[LDA] TeO3 (space group R-3c): calculated band gap = 1.44 eV; vs experiment: band gap 3.25 eV (VF3-type rhombohedral (phase I, beta-TeO3), powder)
[BLYP] ordered K0.5Na1.5S2O5 (space group #6): calculated band gap = 3.45 eV
[r2SCAN+SOC] TiYC (space group #129): calculated band gap = 0.00 eV
[LDA] NbTi2HfN4 (space group #156): calculated band gap = 0.00 eV
[r²SCAN] Sn6SiO8 (space group F-43m): calculated band gap = 1.75 eV
[EV93] AgLi2PSe2S2 (space group #42): calculated band gap = 2.05 eV
[HSE] SrHN (space group #62): calculated band gap = 3.16 eV
[HSE] PbS2 (space group #58): calculated band gap = 1.24 eV
[HSE] Ge2BiSbS5 (space group #8): calculated band gap = 0.69 eV
[HSE] Sc2S (space group #139): calculated band gap = 0.00 eV
[B3PW91] CaMgO2 (space group #59), cell parameters taken from MgCdO2: calculated band gap = 6.38 eV
[DD-PBE0] TeS2 (space group #166), ε_biax = -3% in the (0001) plane, all other strains zero (remark: doubtful: the step to a band edge, which was taken from another method's bands, may not hold here): calculated band gap = 0.92 eV